Calculated properties

According to PET-OMAD-S (machine-learned potential), As4GaIn4Sb (space group I-4m2, no. 119) (+0.75% isotropic strain within the (001) plane) has a cell volume per atom of 28.5 Å³ per atom.

According to LDA, SiBiS3 (space group P-31m) has a cell volume per atom of 23.0 Å³ per atom.

According to r²SCAN+D4, CsInO2 (space group R-3m) has a cell volume per atom of 16.9 Å³ per atom.

At the PET-OMat-S (machine-learned potential) level, AlGe2LaRu2 (space group P4mm, no. 99) shows a cell volume per atom of 19.7 Å³ per atom.

According to HSE, ReSTe (space group F-43m) has a cell volume per atom of 21.3 Å³ per atom. Experimentally, it has a volume of 21.11 Å³/atom (296 K, diffraction).

According to MACE-MPA-0 (machine-learned potential), LaLuO6Y2 (space group P3m1, no. 156) has a cell volume per atom of 14.2 Å³ per atom.

According to HSE, N2SSc3 (space group Immm, no. 71) has a cell volume per atom of 13.3 Å³ per atom.

According to PET-OMat-S (machine-learned potential), Cu3VS3Se (space group R3m) (+0.75% uniaxial strain along [11-20]) has a cell volume per atom of 20.4 Å³ per atom.

At the LDA level, HfZr2TiO8 (space group Cmmm) shows a cell volume per atom of 11.8 Å³ per atom.

According to r²SCAN, InGa3N4 (space group Amm2) (-2% biaxial strain in the (001) plane) has a cell volume per atom of 12.2 Å³ per atom.

According to r²SCAN+rVV10+SOC, Pb4S5Sr (space group Immm, no. 71) has a cell volume per atom of 26.4 Å³ per atom.

At the GFN1-xTB (tight binding) level, Al2Ga2InP5 (space group Imm2, no. 44) shows a cell volume per atom of 22.6 Å³ per atom.

According to TM, B4Nb (space group P6_3/mmc, no. 194) has a cell volume per atom of 8.6 Å³ per atom.

At the PBEsol+D3(BJ) level, BrCs2IO8 (space group I-4m2, no. 119) shows a cell volume per atom of 20.0 Å³ per atom.

At the OFR2 level, BaCO3 (space group R3m) (+0.5% biaxial strain in the (0001) plane) shows a cell volume per atom of 14.4 Å³ per atom. In experiments on unstrained BaCO3 (Pnma), the volume is 15.19 Å³/atom (diffraction).

At the GGA-PBEsol level, BiSbZr2 (space group R3m, no. 160) shows a cell volume per atom of 25.0 Å³ per atom.

According to WC, wurtzite ZnSe (space group P63mc) (-1.5% biaxial strain in the (10-10) plane) has a cell volume per atom of 22.6 Å³ per atom. In the lab, unstrained ZnSe (P63mc) shows a volume of 22.39 Å³/atom (diffraction).

According to GGA-PBEsol, Ir7Os (space group Fm-3m, no. 225) has a cell volume per atom of 14.0 Å³ per atom.

According to PET-MAD-S 1.6 (machine-learned potential), KLa2NbO6 (space group C2/m, no. 12) (+1% isotropic strain within the (001) plane) has a cell volume per atom of 15.9 Å³ per atom.

At the r²SCAN level, CuCo5 (space group P-62m) shows a cell volume per atom of 10.8 Å³ per atom.

According to r²SCAN+rVV10+SOC, CaPbRh2Tl (space group I4mm, no. 107) (under 5 GPa) has a cell volume per atom of 21.1 Å³ per atom.

According to HISS, Na2MgSnTe4 (space group P2/m) has a cell volume per atom of 29.6 Å³ per atom.

According to HSE, Be2Hg2STe3 (space group Pmm2, no. 25) (-1% isotropic strain within the (001) plane) has a cell volume per atom of 25.7 Å³ per atom.

At the r²SCAN level, K2O6SnW (space group Fm-3m, no. 225) shows a cell volume per atom of 12.7 Å³ per atom.